[r²SCAN+rVV10] AgCdAlTe3 (C2221): volume = 32 Å³ per atom
[r2SCAN] thortveitite-type indium digermanate: shear modulus G = 54 GPa, modulus of elasticity = 144 GPa
[r2SCAN] MnNiSi2 (P21): E_f = -0.4 eV atom⁻¹
[the RPA on formation and cohesion (on r²SCAN's orbitals)] Ti3SiN (Cmcm) (remark: from hcp Ti): formation energy from exact exchange plus RPA correlation (EXX+RPA) = -1.171 eV atom⁻¹
[HSE06] V2SiO4 (Fd-3m): volume = 10 Å³ per atom
[the relaxation of a second structure type (r²SCAN)] fluorite-type Ga2Au: ΔEg^DFT (initial phase → rutile phase) = 0.00 eV, (V_rutile − V_initial)/V_initial = 16.7 %
[evGW0] monoclinic C6H8N10 (No. 14): calculated energy gap = 5.6 eV
[r2SCAN] orthorhombic CaSi6N8 (No. 44): volume = 12 Å³ per atom
[the RPA on the volume (on r²SCAN's orbitals)] hexagonal pentaniobium trisilicide: RPA equilibrium volume = 16.19 Å³ per atom; vs lab value: Nb5Si3 (I4/mcm): volume = 16.03 Å³/atom (diffraction)
[r2SCAN] triclinic Fe2V4Zr3 (No. 2): shear modulus G = 47 GPa, modulus of elasticity = 124 GPa
[r2SCAN] (20-21)-oriented hexagonal Re2C surface (No. 194): E_surf = 3.9 J/m²
[r2SCAN] Ba2RhGe (P21/m): E_f = -0.5 eV atom⁻¹
[a photovoltaic cell's simulation (drift-diffusion, with HSE06's gap and AMSET on r²SCAN's bands)] wurtz-stannite CdLi2SiS4: laser power converter efficiency at a wavelength of 450 nm = 0.00 %
[AFQMC on the volume (with the RPA's size correction and r²SCAN's curve)] monoclinic Al2Ge2O7 (No. 15): AFQMC bulk modulus = 116 GPa, equilibrium volume V0 from auxiliary-field QMC = 11.48 Å³ per atom; vs lab value: volume = 11.39 Å³/atom (diffraction)
[r2SCAN] β-AuTi3: compression modulus = 145 GPa
[AMSET (on r²SCAN's bands)] rhombohedral GaZnAsS (No. 160): electron mobility (μe) of the cell's absorber = 824.5 cm² V⁻¹ s⁻¹, hole drift mobility in the PV cell = 227.1 cm² V⁻¹ s⁻¹
[r²SCAN+rVV10] Mg2GeSiN4 (Pmn21): E_f = -1.1 eV atom⁻¹
[r²SCAN+rVV10] Rb2AsCl5 (I4mm), (112) surface: E_surf = 0.2 J/m²
[r2SCAN] cubic elemental lead (Pb) (No. 225), (100) surface: work function = 3.9 eV; vs lab value: work function = 4.01 eV ((100) face)
[r2SCAN] rhombohedral Co17Hf2 (No. 166): largest atom-resolved magnetic moment = 1.91 μ_B, magnetization = 1.42 T, spin polarization ratio at the Fermi energy (absolute value) = 49 %, ferromagnetic stabilization energy relative to the lowest competing magnetic order = 98 meV per magnetic atom
[r2SCAN] cubic Au4ScSr3 (No. 229): volume = 25 Å³ per atom
[HSE06] orthorhombic Mo2Ca3O7 (No. 36): largest atom-resolved magnetic moment = 0.98 μ_B, magnetization = 0.00 T, ferromagnetic stabilization energy relative to the lowest competing magnetic order = -81 meV per magnetic atom
[G0W0 from r²SCAN] monoclinic Sr3Cs2Br8 (No. 12): lowest direct QP gap from one-shot GW starting from r2SCAN = 7.59 eV, G₀W₀/r²SCAN gap difference Eg(direct) − Eg(fundamental) = 0.13 eV
[derived from G0W0 from HSE06] tetragonal ordered Ga0.5Al0.5Sb (No. 122): band gap increase from HSE06 to G0W0 = 0.23 eV